Calculated properties

Bi2CTi4 in Pmma by r2SCAN+rVV10 => cell volume per atom 17.9 Å^3/atom
AgCuF5Rb in C2/c by DFT-r2SCAN => cell volume per atom 15.3 Å^3/atom
BCo3Ta5 in P6_3/mcm by DFT-PBE => cell volume per atom 14.3 Å^3/atom
B2O5Si in P1 by DFT-r2SCAN => cell volume per atom 13.6 Å^3/atom
Rb2Te2 in I4/mmm by r2SCAN+rVV10 => cell volume per atom 39.6 Å^3/atom
SbSmY in I4/mmm by DFT-r2SCAN => cell volume per atom 29.3 Å^3/atom
Cs2P4S11 in C2 by r2SCAN+rVV10 => cell volume per atom 26.3 Å^3/atom
Bi2La2Pb2Pt3 in P3m1 by r2SCAN+rVV10 => cell volume per atom 26.8 Å^3/atom
CsMoO3 in P4mm by rev-vdW-DF2 => cell volume per atom 17.3 Å^3/atom
Cu6PS5Br in R3c by DFT-HSE06 => cell volume per atom 17.8 Å^3/atom; vs experiment: Cu6PS5Br (Cc): volume 17.41 Å³/atom (diffraction)
AuS2Tl in C2/m by DFT-r2SCAN => cell volume per atom 27.7 Å^3/atom
CuF4O2Sr3 in P4/mmm by DFT-r2SCAN => cell volume per atom 14.8 Å^3/atom